Crystal	Symmetry	System	Method	Remark	Result	measured
SrPtSe6	P-1, #2	-	PBEsol	-	density 5.239 g/cm³; mean distance to the nearest neighbour 2.505 Å; lattice constant a 5.639 Å; lattice constant b 5.812 Å; lattice constant c 7.790 Å; mean distance from the Sr site to its 8 nearest neighbours 3.177 Å	-
Ba6SrCa2Zn3	Cmm2, #35	+1.5% equibiaxial strain in (001)	PET-MAD-S 1.6 (machine-learned potential)	-	lowest optical phonon at the zone centre (negative if imaginary) 37.64 cm⁻¹	-
KLuSe2	P-3m1, #164	-	r2SCAN	-	formation energy -1.96 eV per atom	-
Ga2AlAs2Sb5	R3m, #160	-	LDA	-	formation energy 0.06 eV per atom	-
Ca2Ga2S5	P-3m1, #164	-	BEEF-vdW	without LO-TO splitting	highest zone-center phonon frequency 447 cm⁻¹	-
ordered Mg0.4Zn0.6S	Imm2, #44	-	r2SCAN	-	mean electronic relative permittivity 4.689; long-wavelength refractive index (mean over directions) 2.166	-
InScGe2O7	C2, #5	-	PBEsol	without LO-TO splitting	highest zone-center phonon frequency 959 cm⁻¹	-
BiO2 (bismuth tetroxide)	C2/c, #15	-	HSE06	-	calculated smallest direct gap 2.671 eV	optical gap 2.0 eV (at an unstated temperature)
Fe3Ge	Pm-3n, #223	-	r2SCAN	-	lattice constant a 4.626 Å; density 8.055 g/cm³; mean distance to the nearest neighbour 2.381 Å; mean distance from Fe to its 14 nearest neighbours 2.688 Å	-
Lu2Sn2O7	Fd-3m	-	PBEsol	-	volume 12.4 Å³ per atom	-
LaCuGa6	P4/mmm	-	PET-OMAD-S (machine-learned potential)	-	bulk modulus 70 GPa	-
Ti2N2Se	P-3m1, #164	-	LAK	-	density of states within about 0.2 eV of the Fermi level 0.099 states/eV per atom	-